First-principles data

We ran PBEsol on Pb₂ZrNbO₆ in P4/mmm, no. 123 and found that its atomic volume is 14 Å³/atom.
When BeNi2O4 in Fd-3m is calculated with PBE+U, the atomic volume is 9 Å³/atom.
When zinc-blende germanium carbide is calculated with rSCAN, the atomic volume is 12 Å³/atom.
When Ta3Cu in Pm-3m is calculated with PBEsol, the atomic volume is 16 Å³/atom.
When LaScB4C4 in P4/m is calculated with PBEsol, the atomic volume is 10 Å³/atom.
We ran PET-OMat-S (machine-learned potential) on HfTi₅N₆ in P2/m, no. 10 (-2.4% biaxial strain parallel to (001)) and found that its atomic volume is 10 Å³/atom.
When CuCoPtNi in Pmmm, no. 47 is calculated with PET-OMat-S (machine-learned potential), the atomic volume is 12 Å³/atom.
When Ta5WN3 in Cm is calculated with MACE-MPA-0 (machine-learned potential), the atomic volume is 13 Å³/atom.
As measured, FeO (Fm-3m) has a volume of 10.12 Å³/atom (298 K, diffraction). We ran PBEsol on wüstite (iron monoxide) and found that its atomic volume is 10 Å³/atom.
When NaLaHf₂O₆ in Amm2, no. 38 is calculated with PBEsol, the atomic volume is 13 Å³/atom.
When ZrSiC₂ in R3m, no. 160 (+2.4% biaxial strain parallel to (0001)) is calculated with PET-MAD-S 1.6 (machine-learned potential), the atomic volume is 14 Å³/atom.
We ran PET-OMat-S (machine-learned potential) on GaAlN2 in P3m1 (+1.6% biaxial strain in the (0001) plane) and found that its atomic volume is 11 Å³/atom.
When GeIn2Sb2Te7 in P3m1 is calculated with r2SCAN+rVV10+SOC, the atomic volume is 31 Å³/atom.
We ran r2SCAN+D4 on CaCdI₄ in P2/m, no. 10 and found that its atomic volume is 39 Å³/atom.
When TaNbO5 in Pm (+2% biaxial strain in the (010) plane) is calculated with PBE, the atomic volume is 15 Å³/atom.
We ran LDA on SnBi₄Te₇ in P3̄m1, no. 164 (-1.5% biaxial strain parallel to (0001)) and found that its atomic volume is 32 Å³/atom.
As measured, Ga4GeO8 (C2/m) has a volume of 10.84 Å³/atom (diffraction). When alpha-Ga4GeO8 in C2/m is calculated with revPBE+D3, the atomic volume is 11 Å³/atom.
We ran MACE-MPA-0 (machine-learned potential) on BaAl₂HfO₆ in Imm2, no. 44 and found that its atomic volume is 11 Å³/atom.
When unstrained LaAs (Fm-3m) is measured, the volume is 29.09 Å³/atom (diffraction). When B1 lanthanum monoarsenide (uniaxial strain ε = +1.5% along [110]) is calculated with PBEsol, the atomic volume is 29 Å³/atom.
We ran LDA on HfZr2TiO8 in C222 (-1% biaxial strain in the (001) plane) and found that its atomic volume is 13 Å³/atom.
We ran PBE on GaSc₄Al₂N₇ in I4mm, no. 107 (+1.5% biaxial strain parallel to (110)) and found that its atomic volume is 11 Å³/atom.
We ran SevenNet-l3i5 (machine-learned potential) on Ba₂TiZrO₆ in P4/mmm, no. 123 and found that its atomic volume is 14 Å³/atom.
When Cs2PbSnI6 in P4/m is calculated with PET-OMat-S+D3(BJ) (machine-learned potential), the atomic volume is 47 Å³/atom.
When W₂IrPt in Pmm2, no. 25 (uniaxial strain ε = +1% along [010]) is calculated with MACE-MPA-0 (machine-learned potential), the atomic volume is 15 Å³/atom.
We ran PBEsol on Al₈As₇Sb in Pmm2, no. 25 and found that its atomic volume is 24 Å³/atom.
We ran PET-OMat-S (machine-learned potential) on PdCuIn₄ in I422, no. 97 and found that its atomic volume is 21 Å³/atom.
We ran PBEsol on TlSnF₃ in Pm3̄m, no. 221 (under 3 GPa pressure) and found that its atomic volume is 19 Å³/atom.
When In₃Al₂As₂Sb₃ in Imm2, no. 44 is calculated with PBE, the atomic volume is 31 Å³/atom.
We ran PBE on VNb₂GeSi₅ in I4mm, no. 107 and found that its atomic volume is 15 Å³/atom.
When MnTiO3 (R-3) at ambient pressure is measured, the volume is 10.89 Å³/atom (diffraction). When MnTiO3 in R3c (at 8 GPa) is calculated with MACE-MPA-0 (machine-learned potential), the atomic volume is 11 Å³/atom.
We ran PET-OMAD-S (machine-learned potential) on In₂GaAlSb₄ in Pmm2, no. 25 and found that its atomic volume is 32 Å³/atom.
In the lab, LaMg (Pm-3m) shows a volume of 31.29 Å³/atom (diffraction). We ran r2SCAN on B2 LaMg in Pm3̄m, no. 221 and found that its atomic volume is 31 Å³/atom.